| Formula | Symmetry | System | Functional | Result | experimental value |
|---|---|---|---|---|---|
| iron oxide (Fe3O5) | P-1, no. 2 | - | r2SCAN+U | cell volume per atom 10.3 Å3/atom | - |
| cesium lead copper sulfide (Cs2PbCu4S4) | C2/m, no. 12 | - | DD-r2SCANH with spin-orbit coupling | smallest vertical gap relative to the band gap E_g, both from DD-r2SCANH 0.15 eV | - |
| ScZr8Cd | P21/m | - | DFT-r2SCAN | incompressibility 88 GPa | - |
| ThMnCoGe2 | I4/mmm | - | DFT-r2SCAN | formation energy per atom -0.54 eV/atom | - |
| Cu2CdGeTe4 | I-42m | - | r2SCAN+rVV10 | computed min. direct gap 0.20 eV | - |
| magnesium nickel oxide (MgNiO2) | C2/m, no. 12 | element: Ni | PBEsol+U+V (U and V by linear response) | highest PBEsol+U+V on-site magnetic moment 1.69 μ_B | - |
| radium thorium oxide (Ra2ThO4) | Pbam, no. 55 | - | DFT-HSE06 | formation energy per atom -3.07 eV/atom | - |
| thorium beryllium carbide (Th2Be2C) | R-3m, no. 166 | - | DFT-r2SCAN | formation energy per atom -0.10 eV/atom | - |
| half-Heusler URhSb | - | - | DFT-r2SCAN | formation energy per atom -0.77 eV/atom | - |
| Ca2Zn2P2Te | R-3m, no. 166 | - | DFT-r2SCAN | electronic dielectric permittivity ε_el (r2SCAN meta-GGA) 8.56 | - |
| cesium copper telluride (CsCuTe) | Cmcm, no. 63 | - | HSEsol | cell volume per atom 39.5 Å3/atom | - |
| calcium iridium tin boride (Ca5Ir9Sn2B2) | P-6m2, no. 187 | - | DFT-r2SCAN | crystallographic density D_x 11.75 g/cm3; formation energy with respect to competing phases 23 meV/atom; cohesion energy 5.80 eV/atom; total DOS at the Fermi energy 0.56 per eV per atom | - |
| calcium technetium oxide (Ca2TcO4) | Pbam, no. 55 | - | DFT-r2SCAN | cell volume per atom 12.5 Å3/atom | - |
| sodium silver aluminum fluoride (NaAg2AlF6) | Fm-3m, no. 225 | - | DFT-PBE | formation energy per atom -2.34 eV/atom | - |
| ordered Y2GeBr0.5Cl1.5 | P3m1, no. 156 | - | HSEsol | cell volume per atom 27.5 Å3/atom | - |
| BiGeTe3 | R-3, no. 148 | - | r2SCAN+rVV10 | computed VBM–CBM gap 0.63 eV | - |
| LaCo2AsN | Cmcm, no. 63 | double counting: fixed, kelvin: 600 | PBEsol+DMFT at 600 K with a fixed double counting, paramagnetic | band gap of the paramagnetic state from DMFT 0.0 eV; DMFT mass renormalization 1.7; DMFT-calculated electronic heat capacity coefficient per f.u. 30.5 mJ/(mol K²); largest PM-state long-lived site magnetic moment along one axis calculated with DMFT 0.5 μ_B; highest DMFT-calculated instantaneous local moment along the quantization axis 1.55 μ_B | LaCo2AsN (Cmcm): band gap 0 eV (metallic, no gap) |
| rhombohedral lanthanum cobalt manganese oxide | - | - | r2SCAN+U | formation energy per atom -2.84 eV/atom | - |
| FeWO4 | F-43m | - | DFT-PBE | crystallographic density D_x 3.19 g/cm3; formation energy with respect to competing phases 32 meV/atom; cohesion energy 6.08 eV/atom; total DOS at the Fermi energy 0.72 per eV per atom | FeWO4 (ferberite, P2/c): density 7.5 g/cm³ (specific gravity) |
| corundum-type titanium sesquioxide | R-3c, no. 167 | - | DFT-PBE | incompressibility 213 GPa | bulk modulus 207.6 GPa (adiabatic) |
| CrMoO3F3 | R3 | - | r2SCAN+U | computed VBM–CBM gap 2.59 eV | - |
| Ce2RhIn8 intermetallic | P4/mmm, no. 123 | - | DFT-r2SCAN | magnetic moment 0.00 μB/atom | - |
| CaLaMnH6 | F-43m | - | DFT-PBE | magnetic moment 0.00 μB/atom | - |
| GdGa3 | Pm-3m | - | DFT-r2SCAN | crystallographic density D_x 7.83 g/cm3; formation energy with respect to competing phases 57 meV/atom; cohesion energy 3.65 eV/atom; total DOS at the Fermi energy 0.42 per eV per atom | - |
| ZnBe5N4 | P3m1 | compare: mixture | DFT (LDA) | LDA equilibrium volume 7.23 Å3/atom; E_f (LDA) -1.082 eV/atom | - |
| lithium magnesium gallium fluoride (LiMgGaF6) | P-31c, no. 163 | - | DFT-r2SCAN | crystallographic density D_x 3.95 g/cm3; cohesion energy 4.55 eV/atom | - |
| calcium carbide (Ca2C3) | Pnnm, no. 58 | - | DFT-HSE06 | computed min. direct gap 2.75 eV | - |
| ordered W0.5Mo0.5PO4 | Cm, no. 8 | - | DFT-r2SCAN | cell volume per atom 11.0 Å3/atom | - |
| Sr2(SO4)F2 | I-42m, no. 121 | - | DFT-r2SCAN | cell volume per atom 15.2 Å3/atom | - |
| Fe2V2O5(PO4)2 | C2 | - | r2SCAN+U | crystallographic density D_x 2.04 g/cm3 | - |
| cesium scandium fluoride (CsScF4) | P4/mbm, no. 127 | - | DFT-HSE06 | computed min. direct gap 8.69 eV | - |
| Na2AlBO4 | Pc | - | DFT-HSE06 | computed VBM–CBM gap 6.24 eV | - |